Simulation summary

Crystal & Symmetry & Case & Method & Remark & Result & experimental value \\
\hline
Ge5Si & Imm2 & (100) surface, 6.0 Å film, hydrogen-capped & DFT (PBEsol) & - & centre-to-centre vertical distance between the film's highest and lowest atoms other than hydrogen 3.935 Å; closest contact distance among atoms other than hydrogen 2.391 Å & - \\
chalcopyrite MgSiAs$_{2}$ & - & - & DFT (PBEsol) & - & bulk modulus B$_{0}$ 62 GPa & - \\
CoNiTe2 & P-3m1 & Sb substituting for Te, 16.7% Sb & DFT (PBE) & - & lattice parameter along the a axis 3.991 Å; unit-cell edge length c 5.259 Å; average bond length at the dopant site (6 nearest neighbors) 2.639 Å; change in average atomic volume -0.987 % & - \\
GaNbO4 & C2/m & (100) surface, 17.9 Å film & HSE06@PBE & - & theoretical band-gap energy 5.4 eV & - \\
SrBi$_{2}$O$_{6}$ & P-31m, #162 & - & SevenNet-l3i5 (machine-learned potential) & - & cell volume per atom 17 Å3/atom & volume = 15.77 Å³/atom (diffraction) \\
Hf$_{4}$SnGeSi$_{2}$O$_{16}$ & P-4m2, #115 & neutral Va$_{\mathrm{O}}$ center (site 2 of 4), 24-atom cell, from the pure elements & r2SCAN meta-GGA & doubtful: it includes the strain energy of another functional's geometry & formation enthalpy 3.8 eV & - \\
In$_{3}$Al$_{2}$P$_{5}$(11-20) slab & R3m, #160 & 8.2 Å film & DFT (PBE) & - & VBM depth below vacuum 5.4 eV & - \\
SnSi$_{2}$(010) slab & Imm2, #44 & 18.4 Å film, hydrogen-capped & HSE06@PBE & - & theoretical band-gap energy 1.0 eV & - \\
RhGe(001) slab & Pnma, #62 & 12.9 Å film & r²SCAN+SOC & - & N(E) within ~0.2 eV of E$_{F}$ 0.424 states/eV per atom & - \\
Y2O2Te & I4/mmm & (100) surface, 3.9 Å film & HSE06 hybrid DFT & - & electron affinity χ 2.9 eV & - \\
Sc$_{2}$GaAlO$_{6}$ & R3, #146 & - & DFT (PBEsol) & - & electron effective mass 0.70 m0 & - \\
scheelite-type ZrSiO$_{4}$(001) slab & - & 5.2 Å film & DFT (PBEsol) & - & electron affinity χ 3.2 eV & - \\
Co$_{2}$GaAs & P2$_{1}$, #4 & - & DFT (PBE) & - & cell volume per atom 13 Å3/atom & - \\
PbCdTe2 & R-3m & (11-20) surface, 9.0 Å film & RPBE & doubtful: it includes the strain energy of another functional's geometry & surface formation energy 0.1 J/m^2 & - \\
WMoS$_{2}$Se$_{2}$ & P3m1, #156 & neutral Va$_{\mathrm{S}}$ center (site 2 of 4), 36-atom cell & PBE+D3(BJ) & doubtful & net spin magnetisation per cell 0.112 μ_B; maximum local spin moment 0.030 μ_B & - \\
BN & P-6m2 & sheet, 1 layer & DFT-LDA & - & VBM depth below vacuum 6.1 eV & - \\
TiNiSi$_{4}$(11-20) slab & R-3m, #166 & 3.6 Å film & DFT (PBEsol) & - & workfunction 4.3 eV & - \\
GeCrTe$_{3}$ & - & Al$_{\mathrm{Ge}}$ center in a sheet, 1 in 6 & DFT (PBE) & doubtful: the moment doesn't fit the electron count, so bands are partly filled on this k-mesh & net spin magnetisation per cell 18 μ_B; maximum local spin moment 3.044 μ_B & - \\
Co$_{2}$Ni$_{2}$Cu & R-3m, #166 & - & EAM (force field) & without LO-TO splitting & top zone-centre optical mode 304 cm⁻¹ & - \\
NiPdSi & Amm2, #38 & - & r2SCAN meta-GGA & - & cell volume per atom 13 Å3/atom & - \\
3R-LaCuO$_{2}$ & - & neutral La$_{\mathrm{Cu}}$ center, 32-atom cell & DFT (PBE) & doubtful & net spin magnetisation per cell 0.214 μ_B; maximum local spin moment 0.012 μ_B & - \\
CuP2 & P21/c & (110) surface, 7.1 Å film & r²SCAN+D3(BJ) & - & workfunction 4.7 eV & - \\
Mo$_{4}$GaSe$_{4}$S$_{4}$ & Cm, #8 & neutral Va$_{\mathrm{S}}$ center (site 3 of 3), 26-atom cell, from the pure elements & PET-OMat-S (machine-learned potential) & - & formation enthalpy 3.7 eV & - \\
LiBC & P63/mmc & Ag substituting for Li, 1 in 18 & DFT (PBE) & - & ΔE$_{sub}$ 2.9 eV & - \\